Simulation summary

crystal & symmetry & case & functional & remark & highest zone-center phonon frequency [cm⁻¹] & measured \\
\hline
CuAu-ordered Ga₀.₅Al₀.₅N & - & - & PBEsol & without LO-TO splitting & 687 & - \\
KMgBi & No. 129 & - & PBEsol & without LO-TO splitting & 249 & - \\
CoAuAl₂ & No. 225 & - & r2SCAN & without LO-TO splitting & 299 & - \\
wurtzite BP & No. 186 & +2% biaxial strain in the (0001) plane, other dimensions held & GFN1-xTB (tight binding) & without LO-TO splitting & 764 & unstrained BP (zinc blende, F-43m): highest zone-centre phonon = 794 cm⁻¹ (300 K, Raman scattering) \\